Task: estimate the r²SCAN+SOC result for ordered Zr₂As₀.₅P₀.₅ [Imma, #74].
Answer: electronic density of states near the Fermi level (within about 0.4 eV) 0.550 states/eV per atom and mixing enthalpy with respect to P4/nmm Zr₂As and P4/nmm Zr₂P 6.531 meV per atom

Q: What does HSE06 give for Ta₂VIr₃Rh₃Zn₃ [Imm2, #44]?
A: The electronic density of states near the Fermi level (within about 0.4 eV) is 0.271 states/eV per atom and the mixing enthalpy with respect to I4̄m2 TaIrRhZn and I4̄m2 VIrRhZn is 0.143 meV per atom.

Task: estimate the r²SCAN+D3(BJ) result for Sc5Nb2O12 [C2/m] (-1.5% biaxial strain in the (100) plane).
Answer: electronic density of states near the Fermi level (within about 0.4 eV) 0.056 states/eV per atom, total energy per atom referenced to zero strain 4.811 meV per atom and ⟨σ∥⟩ (tension positive) -4.652 GPa

Task: estimate the LAK result for Ta₂Ru₃VN₆ [P6̄m2, #187].
Answer: electronic density of states near the Fermi level (within about 0.4 eV) 0.715 states/eV per atom

Q: What does PBEsol give for ordered InAs₀.₇₅P₀.₂₅ [Pm3̄m, #221]?
A: The electronic density of states near the Fermi level (within about 0.4 eV) is 0.498 states/eV per atom, the highest zone-center phonon frequency of the computed cell is 194.5 cm-1 and the mixing enthalpy with respect to Fm3̄m InP and Fm3̄m InAs is 9.209 meV per atom.

Task: estimate the r2SCAN result for CrN [I4/mmm, #139].
Answer: electronic density of states near the Fermi level (within about 0.4 eV) 0.139 states/eV per atom and maximum site-projected spin moment 2.656 μB
Measurements on CrN (orthorhombic antiferromagnetic, Pnma) find an ordered moment of 2.36 μB (for Cr, neutron diffraction).

Task: estimate the r2SCAN result for SrMgPdGe2 [F222].
Answer: electronic density of states near the Fermi level (within about 0.4 eV) 0.370 states/eV per atom

Task: estimate the PBEsol result for Pt₃Se₆S₂ [P1, #1].
Answer: electronic density of states near the Fermi level (within about 0.4 eV) 0.470 states/eV per atom, isotropic shear modulus μ (Hill approximation) 40.89 GPa, polycrystalline Young's modulus (Hill) 101.6 GPa, highest zone-center phonon frequency of the computed cell 313.0 cm-1, ν (Hill average) 0.243 and longitudinal sound velocity vl (polycrystalline) 3.693 km s⁻¹

Task: estimate the LAK result for TiRu₆P₄ [P6̄m2, #187].
Answer: electronic density of states near the Fermi level (within about 0.4 eV) 0.402 states/eV per atom

Q: What does r²SCAN+SOC give for In₂Al₅N₄As₃ [Cm, #8] (with the lattice vectors of In₂Ga₅N₄As₃)?
A: The electronic density of states near the Fermi level (within about 0.4 eV) is 0.064 states/eV per atom.

Task: estimate the GAM result for La3SbBiAs [C2/c] (at 1 GPa).
Answer: electronic density of states near the Fermi level (within about 0.4 eV) 0.350 states/eV per atom

Task: estimate the vdW-DF3-opt1 result for Sn2S2SeTe [Pm].
Answer: electronic density of states near the Fermi level (within about 0.4 eV) 0.184 states/eV per atom

Task: estimate the r2SCAN result for Mg₂LaCuP₃ [P6₃/mmc, #194].
Answer: electronic density of states near the Fermi level (within about 0.4 eV) 0.367 states/eV per atom

Q: What does AM05 give for Ca2FeN2 [C2/m] (remark: not the ground state)?
A: The electronic density of states near the Fermi level (within about 0.4 eV) is 0.399 states/eV per atom, the spin polarization around the Fermi energy is -1.20 % and the maximum site-projected spin moment is 1.521 μB.

Q: What does rev-vdW-DF2 give for WAlO₄ [Cmmm, #65] (remark: doubtful)?
A: The electronic density of states near the Fermi level (within about 0.4 eV) is 0.184 states/eV per atom.

Task: estimate the HSE06 result for Sc₄CuRuAg₄ [Cmmm, #65].
Answer: electronic density of states near the Fermi level (within about 0.4 eV) 0.471 states/eV per atom, isotropic shear modulus μ (Hill approximation) 37.28 GPa, polycrystalline Young's modulus (Hill) 99.63 GPa, highest zone-center phonon frequency of the computed cell 253.2 cm-1, ν (Hill average) 0.336 and longitudinal sound velocity vl (polycrystalline) 4.598 km s⁻¹